PET-OMAD-S+D3(BJ) (machine-learned potential) gives ZnSnN2 (space group P3m1) an atomic volume of 13.2 A^3/atom.
PET-OMAD-S (machine-learned potential) gives NbSiC$_{2}$ (space group P3m1, #156) an atomic volume of 12.2 A^3/atom.
SevenNet-0 (machine-learned potential) gives In$_{2}$GaN$_{3}$ (space group Cc, #9) an atomic volume of 14.5 A^3/atom.
DFT-PBE gives CoCuAl2 (space group P4/mmm) (at 6 GPa) an atomic volume of 12.0 A^3/atom.
PET-OMAD-S (machine-learned potential) predicts that BeGeAs$_{2}$ (space group P3m1, #156) has an atomic volume of 19.7 A^3/atom.
MACE-MPA-0 (machine-learned potential) gives CaIn$_{2}$Si$_{2}$ (space group P4mm, #99) ((001) in-plane biaxial strain of +2%) an atomic volume of 28.7 A^3/atom.
DFT (LDA) gives ordered Sn$_{0.5}$Ge$_{0.5}$O$_{2}$ (space group Cmmm, #65) an atomic volume of 10.5 A^3/atom.
MACE-MPA-0 (machine-learned potential) predicts that TiV$_{2}$NbO$_{8}$ (space group Cmmm, #65) has an atomic volume of 11.1 A^3/atom.
RPBE predicts that Na$_{2}$Pd$_{3}$Se$_{4}$ (space group Fddd, #70) has an atomic volume of 25.0 A^3/atom.
DFT (LDA) predicts that ordered AlP$_{0.5}$Sb$_{0.5}$ (space group Cm, #8) has an atomic volume of 19.0 A^3/atom.
DFT-PBE gives ordered Cd$_{0.25}$Zn$_{0.75}$Se (space group R3m, #160) an atomic volume of 25.1 A^3/atom.
WC gives ordered Cd$_{0.2}$Hg$_{0.2}$Zn$_{0.6}$S (space group R3m, #160) ((0001) in-plane biaxial strain of +1.6%) an atomic volume of 22.2 A^3/atom.
DFT (r2SCAN) gives delafossite copper scandium oxide (space group R$\bar{3}$m, #166) an atomic volume of 12.7 A^3/atom. Experimentally, it has a volume of 12.75 Å³/atom (diffraction).
DFT-PBEsol predicts that erbium niobate (space group I$\bar{4}$m2, #119) ((001) in-plane biaxial strain of +1.5%) has an atomic volume of 14.5 A^3/atom.
PBE+U gives Ba$_{6}$Y$_{2}$Cr$_{4}$O$_{15}$ (space group C2, #5) an atomic volume of 16.2 A^3/atom.
DFT (LDA) predicts that copper gallium oxide (space group P4mm, #99) has an atomic volume of 11.6 A^3/atom. In the lab, CuGaO2 (R-3m) shows a volume of 11.32 Å³/atom (diffraction).
DFT-PBE predicts that NiAs-type molybdenum mononitride ((0001) in-plane biaxial strain of +3%) has an atomic volume of 10.5 A^3/atom. When unstrained MoN (P63mc) is measured, the volume is 10.01 Å³/atom (diffraction).
PBE+rVV10L predicts that VNbC$_{2}$ (space group P4/mmm, #123) has an atomic volume of 10.3 A^3/atom.
GFN1-xTB (tight binding) predicts that ZrSi$_{5}$C$_{6}$ (space group P3m1, #156) has an atomic volume of 12.2 A^3/atom.
WC gives W$_{2}$MoS$_{9}$ (space group Cmmm, #65) an atomic volume of 27.3 A^3/atom.
DFT-PBEsol gives FeCoPdRh (space group Pmmm, #47) an atomic volume of 12.7 A^3/atom.
DFT-PBEsol gives B$_{2}$NP (space group R3m, #160) ((0001) in-plane biaxial strain of -2.4%) an atomic volume of 8.4 A^3/atom.
MACE-MPA-0 (machine-learned potential) gives ordered Sn$_{0.5}$Si$_{0.5}$C (space group P3m1, #156) ((0001) in-plane biaxial strain of +1.2%) an atomic volume of 13.7 A^3/atom.
DFT-PBE predicts that ordered Sn$_{0.5}$Ge$_{0.5}$Se$_{0.25}$Te$_{0.75}$ (space group Cm, #8) (-3% strain applied along the [001] axis) has an atomic volume of 29.1 A^3/atom.
GFN1-xTB (tight binding) predicts that anatase TiO2 (space group I41/amd) (at 6 GPa) has an atomic volume of 9.7 A^3/atom. Experiment gives TiO2 (I41/amd) at ambient pressure a volume of 11.36 Å³/atom (diffraction).
DFT (LDA) gives 3R-WS2 (space group R3m) (-1% uniaxial strain along [0001]) an atomic volume of 17.0 A^3/atom. Experiment gives unstrained WS2 (R3m) a volume of 17.74 Å³/atom (diffraction).
PET-OMat-S (machine-learned potential) predicts that In$_{2}$PbP$_{2}$ (space group Cmcm, #63) (+1.6% strain applied along the [100] axis) has an atomic volume of 26.0 A^3/atom.
PBE+D3(BJ) gives rock-salt indium arsenide (space group Fm$\bar{3}$m, #225) an atomic volume of 22.8 A^3/atom. In the lab, InAs (F-43m) shows a volume of 27.79 Å³/atom (diffraction).
DFT (LDA) gives tetragonal tungsten disilicide (space group I4/mmm, #139) (-3.6% strain applied along the [001] axis) an atomic volume of 12.9 A^3/atom. In the lab, unstrained WSi2 (I4/mmm) shows a volume of 13.48 Å³/atom (diffraction).
DFT-PBE predicts that Sc5InN6 (space group Cmmm) (-1% biaxial strain in the (100) plane) has an atomic volume of 11.6 A^3/atom.
DFT-PBE gives ordered PbHf$_{0.5}$Ti$_{0.5}$O$_{3}$ (space group P4mm, #99) an atomic volume of 13.9 A^3/atom.
EAM (force field) predicts that Fe$_{2}$Pt$_{3}$Ni$_{3}$ (space group Cmmm, #65) (at 20 GPa) has an atomic volume of 11.1 A^3/atom.